Calculated properties

According to HSE06, TlSe-type In0.5Ga0.5Se (initial space group P4/ncc) has a DOS near E_F (about ±0.4 eV) of 0.092 states/eV per atom.
At the r²SCAN level, zeta phase FeZn13 (+2.4% biaxial strain parallel to (001), zero out-of-plane strain) shows a DOS near E_F (about ±0.4 eV) of 0.279 states/eV per atom and an average of the two in-plane principal stresses (tension taken as positive) of 4.970 GPa.
At the r²SCAN level, orthorhombic Ga1 Pd6 Zr1 in Amm2 (+1.5% biaxial strain parallel to (001), zero out-of-plane strain) shows a DOS near E_F (about ±0.4 eV) of 0.405 states/eV per atom, an energy relative to the unstrained structure of 8.226 meV/atom and an average of the two in-plane principal stresses (tension taken as positive) of 5.516 GPa.
According to HSE06, hexagonal O1 V1 in P6_3mc has a DOS near E_F (about ±0.4 eV) of 0.764 states/eV per atom and an energy per atom referenced to the R-3m structure of 89.16 meV/atom.
At the mBEEF level, tetragonal Ba3 Bi2 N7 in I4/mmm shows a DOS near E_F (about ±0.4 eV) of 1.082 states/eV per atom.
At the PBEsol level, orthorhombic Hf1 Ir6 Sn1 in Cmmm (Cmmm configuration) shows a DOS near E_F (about ±0.4 eV) of 0.781 states/eV per atom and a total energy with respect to the P4/mmm-ordered phase of 23.36 meV/atom.
According to HISS, orthorhombic Ge5 In2 Sn3 Sr4 Zn6 in Fmm2 ((001) biaxial strain, ε = +0.75%) has a DOS near E_F (about ±0.4 eV) of 0.147 states/eV per atom.
At the r²SCAN level, hexagonal Ge1 Ru3 Si2 Zr3 in P-62m (50% unlike-species pairs, P-62m ordering) shows a DOS near E_F (about ±0.4 eV) of 0.428 states/eV per atom.
According to PBEsol+SOC, monoclinic Hf1 O8 Ta2 Ti1 in P2/m has a DOS near E_F (about ±0.4 eV) of 0.414 states/eV per atom, a maximum atom-resolved spin moment of 0.813 Bohr magnetons and a max. abs. orbital moment on a single atom of 0.046 Bohr magnetons.
At the BEEF-vdW level, orthorhombic Mo1 N2 Ta1 in Pmm2 (50% unlike-species pairs, Pmm2 ordering) shows a DOS near E_F (about ±0.4 eV) of 0.401 states/eV per atom.
At the HSE06 level, monoclinic Co2 Sc4 Sn5 in C2/m (constrained to the Y4Co2Sn5 lattice) shows a DOS near E_F (about ±0.4 eV) of 0.430 states/eV per atom.
At the PBEsol level, monoclinic Hf1 O8 V3 in C2/m shows a DOS near E_F (about ±0.4 eV) of 0.538 states/eV per atom, a near-E_F spin polarization of 87.86 % and a maximum atom-resolved spin moment of 1.031 Bohr magnetons.
According to MS2, cubic Bi3 In4 Sb1 Sn4 in P-43m (remark: doubtful) has a DOS near E_F (about ±0.4 eV) of 0.329 states/eV per atom.
According to HSE12s, Mn3Fe2IrSi6 in C2/m has a DOS near E_F (about ±0.4 eV) of 0.250 states/eV per atom.
According to WC, In5GaSe8 in I-4 has a DOS near E_F (about ±0.4 eV) of 0.263 states/eV per atom.
According to HSEsol, hexagonal Ga1 Ge2 Ru3 in P6_3/mmc has a DOS near E_F (about ±0.4 eV) of 0.695 states/eV per atom.
According to PBEsol, tetragonal Co2 Rh1 Sc3 in I4/mmm (56% unlike-species pairs, I4/mmm ordering) has a DOS near E_F (about ±0.4 eV) of 0.485 states/eV per atom, a near-E_F spin polarization of 5.24 %, a maximum atom-resolved spin moment of 0.329 Bohr magnetons and a total energy with respect to the P4/mmm-ordered phase of 5.826 meV/atom.
According to HSE06, tetragonal Co1 Sc1 Ta1 in P4/nbm (constrained to the TaNbCo lattice) has a DOS near E_F (about ±0.4 eV) of 0.781 states/eV per atom.
At the LDA level, tetragonal Al2 Co1 Fe1 in P4/mmm (33% unlike-species pairs, P4/mmm ordering) shows a DOS near E_F (about ±0.4 eV) of 0.782 states/eV per atom, a near-E_F spin polarization of -30.15 %, a maximum atom-resolved spin moment of 0.487 Bohr magnetons, a MAE per atom (> 0 for easy axis) of 0.010 meV/atom, a MCA energy density (+ easy axis, − easy plane) of 0.148 MJ/m³ and an orbital moment of the most magnetic element of 0.026 Bohr magnetons.
At the optB88-vdW level, orthorhombic Cu1 Mn1 Zr2 in Immm shows a DOS near E_F (about ±0.4 eV) of 0.890 states/eV per atom.
At the PBEsol level, tetragonal Al4 Cu2 Mo1 Nb1 in P-4m2 (remark: doubtful: it relaxed to a cell whose proportions differ from the given one's by over 8%) shows a DOS near E_F (about ±0.4 eV) of 0.632 states/eV per atom.
According to HSE06, monoclinic Ni1 Pt2 Zr3 in P2_1/m has a DOS near E_F (about ±0.4 eV) of 0.525 states/eV per atom.
At the r²SCAN level, AgGaTe2 in Amm2 (-1.6% uniaxial strain along [010]) shows a DOS near E_F (about ±0.4 eV) of 0.236 states/eV per atom, an energy relative to the unstrained structure of 0.786 meV/atom and a longitudinal stress in uniaxial tension (+) or compression (−) of -0.544 GPa.
At the r²SCAN level, L10 FePd (parallel (FM) spin order) shows a DOS near E_F (about ±0.4 eV) of 0.651 states/eV per atom, a near-E_F spin polarization of -63.33 % and a maximum atom-resolved spin moment of 3.231 Bohr magnetons. Measurements on FePd (P4/mmm) find an ordered moment of 3.01 μB (for Fe, extrapolated from room temperature to 0 K, by neutron diffraction).